Simulation summary

compound; symmetry; case; lab value; functional; remark; result
ordered PbS0.25Se0.75; Pmm2; space group Pmm2 prior to optimization; -; GFN1-xTB (tight binding); -; lowest zone-center optical phonon frequency (negative if imaginary) 11.92 cm^-1
Hf3Si3N8; R-3m; -; -; PET-OMat-S+D3(BJ) (machine-learned potential); -; lowest zone-center optical phonon frequency (negative if imaginary) 108.0 cm^-1
La3Ni13C2; P6/mmm; -; -; DFT-PBE; -; average volume per atom 13.4 A^3/atom
SnGeBi2Te5; Cm; -; -; PET-MAD-S 1.6 (machine-learned potential); -; average volume per atom 34.3 A^3/atom
Ga2AlN3; P3m1; shear strain of +2.25% between the [1-100] and [0001] directions; Ga2AlN3 (alloy, P63mc): band gap = 4.09 eV (film, photoluminescence peak); PBE0@PBE; -; computed band gap 4.04 eV
AuPbO2; P63/mmc; -1.6% uniaxial strain along [0001]; -; DFT-PBE; -; "density of states within about 0.2 eV of the Fermi energy 0.365 states/eV per atom; energy difference ΔE with respect to the unstrained lattice 1.687 meV atom⁻¹; uniaxial stress (tension positive) -1.804 GPa"
silver antimony telluride; P4/mmm; -; AgSbTe2 (Fm-3m): formation enthalpy = -44.5 kJ/mol (298 K, EMF); PBEsol+D3(BJ); doubtful: it includes the strain energy of another functional's geometry; formation energy 0.03 eV atom⁻¹
B1 lithium hydride; -; -1% (111) biaxial strain; "unstrained LiH (Fm-3m): a = 4.1 Å; unstrained LiH (rock-salt, Fm-3m): density = 0.8 g/cm³"; DFT-PBEsol; -; "unit-cell edge length a 3.948 angstrom; crystallographic density D_x 0.858 g/cc; mean nearest-neighbour (NN) spacing 1.974 angstrom; shortest H–neighbor distance in the first coordination shell 1.974 angstrom; maximum distance from H to its first-shell neighbors 1.974 angstrom; strain perpendicular to the (111) plane 0.093 %"